Calculated properties

* BaSc2B2O7 in R32: DFT (PBEsol) calculated energy band gap 4.27 eV
* AuBiBr$_4$ in Cmmm, orthorhombic: PBE+D3(BJ) calculated energy band gap 0.48 eV
* GaBO2Se in Ima2: PBE+D3(BJ) calculated energy band gap 0.88 eV
* WSSe in P$\bar{3}$m1, trigonal: PBE+D3(BJ) calculated energy band gap 0.84 eV; vs observed: WSSe (P3m1): optical gap = 1.9 eV (film, 1 layer, 0 K, photoluminescence)
* ScGeBi$_3$Se$_7$ in P3m1, trigonal, sheared by +3.6% between the [0001] and [11$\bar{2}$0] axes: r2SCAN+rVV10 calculated energy band gap 0.90 eV
* sinoite (Si$_2$N$_2$O), +1.2% [010] uniaxial strain: PBE0@PBE calculated energy band gap 7.12 eV
* Cd2SnMgO4 in Pmm2, +1.6% biaxial strain in the (001) plane: PBE0@PBE calculated energy band gap 2.27 eV
* GeBi$_3$SbTe$_7$ in P3m1, trigonal: PBE0@PBE (remark: doubtful: the step to a band edge, which was taken from another method's bands, may not hold here) calculated energy band gap 1.01 eV